Simulation summary

Calculations on Zr6VTe2 [P-62m] with DFT (LDA) yield a volume per atom of 20.5 Å³ per atom. With DFT (r2SCAN), we obtain for Pb2SSe [R-3m] a lattice constant a of 4.297 Å, a lattice parameter c of 21.05 Å, a density of 7.778 g/cm3 and a mean distance to the closest neighbouring atom of 3.020 Å. With PBE+D3(BJ), we obtain for NbS4W [P-6m2] (uniaxial [11-20] strain of -1%) a density of electronic states g(E) within roughly 0.2 eV on either side of the Fermi level of 0.418 states/eV per atom, a strain energy E_s of 1.160 meV per atom and a σ (uniaxial, tension positive) of -2.008 GPa. Calculations on O4RuW [Cmmm] with DFT (PBE) yield a volume per atom of 11.1 Å³ per atom. Experimentally, InN (P63mc) has a band gap of 0.7 eV (photoluminescence). Calculations on wurtzite indium(III) nitride with hybrid DFT (HSE06) yield a computed min. direct gap of 0.574 eV. In experiments on CaClF (rorisite, P4/nmm) at ambient pressure, the refractive index is 1.668 (at 589 nm, in the basal plane). With DFT (LDA), we obtain for rorisite (CaClF) (2.5 GPa) an average ε_∞ of 3.232, a directionally averaged long-wavelength refractive index of 1.798 and a linear birefringence (e-ray index minus o-ray index) of -0.033. With DFT (PBE), we obtain for AlGa5InSb7 [R3m] a formation energy of -0.15 eV per atom. With EAM (force field), we obtain for AgMo3 [P2/m] a volume per atom of 16.3 Å³ per atom. With PBE+D3(BJ), we obtain for PtS2Se2Sn [P3m1] (uniaxial [1-100] strain of +2.4%) (remark: doubtful: the gap is so narrow that the bands may be crossed or inverted) a computed band gap E_g of 0.05 eV. Calculations on Hg3MgS2Se2 [P3m1] with DFT (PBEsol) (remark: doubtful: it includes the strain energy of another functional's geometry) yield a formation energy of -0.42 eV per atom. With DFT (r2SCAN), we obtain for HfTi2V2N5 [R-3m] (+1.6% uniaxial strain along [0001]) a lattice constant a of 3.013 Å, a lattice parameter c of 36.89 Å, a density of 7.661 g/cm3, a mean distance to the closest neighbouring atom of 2.117 Å, a smallest first-neighbour distance of hafnium of 2.184 Å and a longest Hf–neighbour distance in the first coordination sphere of 2.184 Å. Calculations on Eu2Cu12P7 [P-3] with PBE+U yield a lattice constant a of 9.524 Å and a lattice parameter c of 3.919 Å. With DFT (r2SCAN), we obtain for H4Li4V [I4/m] (remark: not the ground state) a net magnetization of 0.33 μB per atom. With DFT (PBE), we obtain for Fe2NaO3 [P-3m1] (uniaxial [1-100] strain of +1.5%) (remark: not the ground state) an average lateral strain of -0.432 %. With DFT (r2SCAN), we obtain for Hf3Sb2W3 [R32] a computed band gap E_g of 0.00 eV. With DFT (r2SCAN), we obtain for N2WZr [P-6] a lattice constant a of 5.273 Å, a lattice parameter c of 5.863 Å, a density of 10.69 g/cm3, a mean distance to the closest neighbouring atom of 2.101 Å, a smallest first-neighbour distance of zirconium of 2.130 Å and a longest Zr–neighbour distance in the first coordination sphere of 2.256 Å. Experiment gives La (Fm-3m) a volume of 37.03 Å³/atom (diffraction). With DFT (r2SCAN), we obtain for hexagonal close-packed lanthanum a volume per atom of 38.3 Å³ per atom. With PET-OMat-S (machine-learned potential), we obtain for CaS4Ti2 [C2/m] a volume per atom of 20.4 Å³ per atom. Calculations on GeIn2Zn [Cmcm] (lattice fixed to that of Na2ZnGe) with DFT (PBE) (remark: doubtful) yield a density of electronic states g(E) within roughly 0.2 eV on either side of the Fermi level of 0.446 states/eV per atom. With r2SCAN+rVV10, we obtain for GaAlAsSb [R3m] a hole effective mass (harmonic mean over directions) of 0.151 mₑ, an arithmetic mean of the Voigt and Reuss shear moduli of 39.10 GPa, an aggregate Young's modulus Y (VRH) of 97.79 GPa, an elastic stiffness coefficient c11 of 125.2 GPa and an elastic stiffness coefficient c12 of 39.28 GPa. Calculations on CoIr [R-3m] (uniaxial [0001] strain of -2.4%) with optB88-vdW yield a net magnetization of 0.00 μB per atom. Calculations on NaH [Fm-3m] (-1% biaxial strain in the (001) plane) with DFT (PBE) yield a low-frequency dielectric constant of 10.0. In experiments on unstrained BAsO4 (I-4), the volume is 11.26 Å³/atom (diffraction). With PET-OMat-S (machine-learned potential), we obtain for cristobalite-type boron arsenate (biaxial ε_∥ = -3%, (001) plane) a volume per atom of 11.6 Å³ per atom. In experiments on Au (Fm-3m), the bulk modulus is 167 GPa. With DFT (PBEsol), we obtain for Au [Fm-3m] a bulk modulus of 177 GPa. With SevenNet-l3i5 (machine-learned potential), we obtain for Ba2O6SnZr [P4/mmm] (remark: without LO-TO splitting) a highest-frequency Γ mode without LO–TO splitting of 725 cm-1. With r2SCAN+D3(BJ), we obtain for Pt4S3Se5 [P3m1] (biaxial ε_∥ = +2.4%, (0001) plane) a lattice constant a of 3.745 Å, a lattice parameter c of 19.78 Å, a density of 8.789 g/cm3, a mean distance to the closest neighbouring atom of 2.484 Å, a smallest first-neighbour distance of selenium of 2.504 Å and a longest Se–neighbour distance in the first coordination sphere of 2.517 Å. In experiments on HfTiO4 (orthorhombic, Pbcn), the optical gap is 3.42 eV (nanostructure, nanocrystalline sputtered film, allowed indirect transition, optical transmission). With DFT (PBE), we obtain for HfTiO4 (hafnium titanate) [P2/c] a computed band gap E_g of 3.11 eV. In experiments on SrSb2O6 (P-31m), the volume is 14.35 Å³/atom (294 K, diffraction). With DFT (PBEsol), we obtain for PbSb2O6-type SrSb2O6 [P-31m] a volume per atom of 14.5 Å³ per atom. With DFT (r2SCAN), we obtain for Mg5PbS3Se3 [Cm] a density of 3.511 g/cm3, a mean distance to the closest neighbouring atom of 2.503 Å, a lattice constant a of 15.10 Å, a unit-cell parameter b of 4.184 Å, a lattice parameter c of 10.10 Å and a lattice angle β of the conventional cell of 101.0 deg. Calculations on GeSi7TaW3 [Cm] with WC yield a computed band gap E_g of 0.00 eV. Calculations on Hf3SnC2 [P-3m1] with PET-OMat-S (machine-learned potential) yield a formation energy of 0.12 eV per atom. With DFT (PBE), we obtain for CdTe2Zn [P-4m2] a lattice constant a of 4.511 Å, a lattice parameter c of 6.440 Å, a density of 5.487 g/cm3 and a mean distance to the closest neighbouring atom of 2.736 Å.